Computed values

When BaTi4P6O24 [R-3] is calculated with HSE06, the computed direct band gap is 4.67 eV, the D_calc is 3.21 g/cm³ and the energy relative to competing phases is -12 meV atom⁻¹.
When BaZnBO3F [P-6] is calculated with HSE06, the computed direct band gap is 6.10 eV.
When YSF [Cmcm] is calculated with HSE06, the computed direct band gap is 4.43 eV and the computed band gap with SOC is 4.12 eV.
When Nb2Mg2O7 [C2/m] is calculated with HSE06, the computed direct band gap is 5.13 eV and the computed band gap with SOC is 4.98 eV.
When Cu2In2TeS3 [C2] is calculated with HSE06, the computed direct band gap is 1.07 eV and the computed band gap with SOC is 1.01 eV.
We ran HSE06 on ScIn3S6 [R3] and found that its computed direct band gap is 2.51 eV and its computed band gap with SOC is 2.36 eV.
We ran HSE06 on verneite (Al2Ca3Na2F14) and found that its computed direct band gap is 9.73 eV.
We ran HSE06 on PbRbBr3 [Pnma] and found that its computed direct band gap is 3.75 eV and its computed band gap with SOC is 3.11 eV.
When Ba2Sb2S5 [Pca21] is calculated with HSE06, the computed direct band gap is 1.81 eV and the computed band gap with SOC is 1.78 eV.
We ran HSE06 on LiKTe [P4/nmm] and found that its computed direct band gap is 3.28 eV and its computed band gap with SOC is 3.01 eV.
When Mg3Se2S [Cc] is calculated with HSE06, the computed direct band gap is 3.80 eV, the D_calc is 2.90 g/cm³ and the energy relative to competing phases is 15 meV atom⁻¹.
We ran HSE06 on Sr2As2O7 [P-1] and found that its computed direct band gap is 5.42 eV.
We ran HSE06+D3 on Sb2OSe2 [C2/m] and found that its computed direct band gap is 1.31 eV, its computed band gap with SOC is 1.19 eV, its D_calc is 6.26 g/cm³ and its energy relative to competing phases is 8 meV atom⁻¹.
We ran HSE06 on black ZnP2 and found that its computed direct band gap is 1.44 eV. In the lab, ZnP2 (P21/c) shows a band gap of 1.6 eV (a direct gap, at an unstated temperature, from exciton absorption spectra).
When MgPbF6 [R-3] is calculated with HSE06, the computed direct band gap is 5.49 eV and the computed band gap with SOC is 5.44 eV.
We ran HSE06 on InLiO2 [R-3m] and found that its computed direct band gap is 4.15 eV and its computed band gap with SOC is 4.01 eV. Experiment gives InLiO2 (I41/amd) an optical gap of 4.0 eV (from a Tauc plot, at an unstated temperature, by diffuse reflectance, on a powder).